Calculations on trigonal ordered SnS1.2Se0.8 (#156) with N12-SX yield a calculated largest spacing between adjacent energy levels near the Fermi level of 1.356 eV and a calculated energy separation between the highest filled and lowest empty states of 1.356 eV. Experimentally, SnS1.2Se0.8 (alloy, P-3m1) has a band gap of 1.71 eV (300 K, piezoreflectance).
Calculations on Hg incorporated on the Cu sublattice in orthorhombic K4Cu2SbBi (#38) (1 out of 8) with PBEsol yield a calculated largest spacing between adjacent energy levels near the Fermi level of 0.450 eV and a calculated energy separation between the highest filled and lowest empty states of 0.000 eV.
With OFR2, we obtain for Rb substituting for Ba (6-fold site) in Ba3V2O8 (R-3m) (1 in 6) a calculated largest spacing between adjacent energy levels near the Fermi level of 3.696 eV and a calculated energy separation between the highest filled and lowest empty states of 0.000 eV. As measured, undoped Ba3V2O8 (rhombohedral, R-3m) has an optical gap of 4.0 eV (fundamental absorption boundary, optical absorption).
Calculations on titanite-type CaGe2O5 (#15) with LDA yield a calculated largest spacing between adjacent energy levels near the Fermi level of 2.715 eV and a calculated energy separation between the highest filled and lowest empty states of 2.715 eV.